First-principles data

Crystal & Space group & Theory & K0 [GPa] & measured \\
\hline
Hf₂Nb₂CrN₅ & R3m & SevenNet-0 (machine-learned potential) & 249 & - \\
nickel & - & DFT-r2SCAN & 218 & bulk modulus = 190 GPa (polycrystal, 300 K) \\
Co₅Pd₃ & P6̄m2 & MEAM (force field) & 208 & - \\
ordered Ta₀.₂Nb₀.₈C & R3̄m & PET-OMAD-S (machine-learned potential) & 275 & - \\
ordered Al₀.₂₅Ga₀.₇₅Sb₀.₇₅As₀.₂₅ & Cm & DFT-PBEsol & 55 & - \\
cobalt & Fm3̄m & MEAM (force field) & 195 & bulk modulus = 187 GPa (fcc) \\
CuAu-ordered In₀.₅Ga₀.₅P & P4̄m2 & PET-MAD-S 1.6 (machine-learned potential) & 71 & - \\
gamma-gallium(II) selenide & - & DFT (LDA) & 31 & GaSe (P-6m2): bulk modulus = 35.5 GPa (synchrotron X-ray diffraction in a diamond anvil cell) \\